First-principles data

Within GGA-PBEsol, Ga$_2$AlP$_3$ [P6$_3$mc] is found to have a density of 3.551 g/cm³, a ⟨d$_{NN}$⟩ of 2.356 Å, a unit-cell parameter a of 3.841 Å and a c-axis length of 18.99 Å.

Within r²SCAN, K2As4S7 [C2/c] is found to have a mean atomic volume of 25.8 Å^3/atom.

Ga$_2$PAs [P3m1] (P3m1 atomic arrangement with 17% mixed pairs) was studied in r²SCAN, where its relative energy vs. the P3m1 ordering with 33% heteroatomic pairs equals -0.100 meV/atom.

Within GGA-PBE, GeHfO$_4$ [Cmmm] is found to have a mean atomic volume of 11.4 Å^3/atom. When GeHfO4 (I41/a) is measured, the volume is 10.34 Å³/atom (diffraction).